DFT results

Task: estimate the DFT-HSE06 result for MgYCuGa (space group F-43m).
Answer: average volume per atom 19.3 Å3/atom

Q: What does HSE06+D3(BJ) give for ordered YOI₀.₇₅Br₀.₂₅ (space group No. 8)?
A: The average volume per atom is 24.0 Å3/atom.

Q: What does r2SCAN+rVV10 give for CsF₆KPb (space group No. 149)?
A: The average volume per atom is 22.7 Å3/atom.

Task: estimate the optPBE-vdW result for TaAu3Al2 (space group P4/mmm).
Answer: average volume per atom 17.0 Å3/atom

Task: estimate the optB86b-vdW result for Ag₄CaPd (space group No. 216).
Answer: average volume per atom 19.0 Å3/atom

Task: estimate the rVV10 result for AsClTe (space group No. 186).
Answer: average volume per atom 27.6 Å3/atom

Q: What does DFT-PBEsol give for Ti2VSi3 (space group Amm2) (at 8 GPa)?
A: The average volume per atom is 13.0 Å3/atom.

Q: What does DFT-r2SCAN give for Cu₃Mn (space group No. 166) (remark: not the ground state)?
A: The average volume per atom is 12.4 Å3/atom.

Task: estimate the DFT-r2SCAN result for CaGa₂NiRu (space group No. 119).
Answer: average volume per atom 17.5 Å3/atom

Q: What does mBEEF give for Al₅Ru (space group No. 47)?
A: The average volume per atom is 14.8 Å3/atom.

Task: estimate the DFT (LDA) result for CHf₃N₃Ta (space group No. 221).
Answer: average volume per atom 11.1 Å3/atom

Q: What does r2SCAN+D3(BJ)-ATM give for Ba₄Cl₅Sb (space group No. 71)?
A: The average volume per atom is 37.7 Å3/atom.

Task: estimate the MACE-MPA-0+D3(BJ) (machine-learned potential) result for InGaAl3P5 (space group Imm2) (+0.5% biaxial strain in the (001) plane).
Answer: average volume per atom 21.3 Å3/atom

Q: What does N12 give for As₇BIn₆ (space group No. 160)?
A: The average volume per atom is 26.0 Å3/atom.

Q: What does DFT (LDA) give for NiPt₂Ti (space group No. 123)?
A: The average volume per atom is 13.4 Å3/atom.

Q: What does vdW-DF3-opt1 give for trilithium antimonide (space group No. 223)?
A: The average volume per atom is 17.5 Å3/atom.
Measurements on Li3Sb (Fm-3m) find a volume of 17.64 Å³/atom (diffraction).

Task: estimate the DFT-r2SCAN result for H₃Na₂Rb (space group No. 71) (+0.75% uniaxial strain along [001]).
Answer: average volume per atom 18.4 Å3/atom

Q: What does DFT-HSE06 give for CCoCuY₂ (space group No. 123)?
A: The average volume per atom is 17.4 Å3/atom.

Q: What does SevenNet-0 (machine-learned potential) give for Cl₆CsNa₂Rh (space group No. 148) (at 6 GPa)?
A: The average volume per atom is 23.0 Å3/atom.

Task: estimate the DFT-PBEsol result for dinickel boride (space group No. 140) (at 4.5 GPa).
Answer: average volume per atom 8.4 Å3/atom
In the lab, Ni2B (I4/mcm) at ambient pressure shows a volume of 8.82 Å³/atom (diffraction).

Q: What does SOGGA give for Au2InPd2Sb (space group P-4m2)?
A: The average volume per atom is 20.0 Å3/atom.

Task: estimate the DFT-PBEsol result for ordered YIn₀.₅Al₀.₅ (space group No. 38).
Answer: average volume per atom 26.0 Å3/atom

Task: estimate the DFT-HSE06 result for CSnYZr (space group No. 164).
Answer: average volume per atom 19.9 Å3/atom

Q: What does DFT-r2SCAN give for AgZn₂Zr₃ (space group No. 123) (-0.8% biaxial strain in the (001) plane)?
A: The average volume per atom is 18.9 Å3/atom.

Q: What does PET-OMAD-S (machine-learned potential) give for Be₂Hg₂MgS₅ (space group No. 44)?
A: The average volume per atom is 19.8 Å3/atom.

Q: What does PET-MAD-S 1.6 (machine-learned potential) give for Zr2TiNb6 (space group Fmmm) (at 6 GPa)?
A: The average volume per atom is 18.2 Å3/atom.

Task: estimate the rev-vdW-DF2 result for Sn3Ge2S10 (space group P-3m1).
Answer: average volume per atom 21.8 Å3/atom

Task: estimate the DFT-PBEsol result for pyrite-type cobalt ditelluride.
Answer: average volume per atom 19.9 Å3/atom
In experiments on CoTe2 (Pnnm), the volume is 21.60 Å³/atom (diffraction).

Q: What does DFT-r2SCAN give for CsSiH3 (space group P21/m)?
A: The average volume per atom is 21.3 Å3/atom.

Task: estimate the PET-MAD-S 1.6 (machine-learned potential) result for BrCl₂K (space group No. 166).
Answer: average volume per atom 40.2 Å3/atom

Task: estimate the DFT-PBEsol result for VGe2 (space group I4/mmm).
Answer: average volume per atom 14.3 Å3/atom

Task: estimate the r2SCAN+D3(BJ) result for Cl₄NaOTa (space group No. 5).
Answer: average volume per atom 22.4 Å3/atom